{"formula": "Eu2Zn4Si3Ge", "sg": "Amm2", "xc": "HSE06", "magnetic moment [Bohr magnetons per atom]": 1.4}
{"formula": "InPdPtY", "sg": "#186", "xc": "HSE06", "remark": "doubtful: it includes the strain energy of another functional's geometry", "enthalpy of formation [eV atom⁻¹]": -1.1}
{"formula": "L10 CoPt", "sg": "P4/mmm", "xc": "LDA", "DOS near E_F (about ±0.4 eV) [states/eV per atom]": 1.290, "spin polarisation of the electronic states near the Fermi level [%]": -42.79, "highest spin moment of any atom [Bohr magnetons]": 1.750, "experiment": "ordered moment 1.7 μB (for Co, on a powder)"}
{"formula": "BaSrO2", "sg": "P-3m1", "case": "2 + 2 superlattice", "xc": "LMBJ", "theoretical band gap E_g [eV]": 4.1}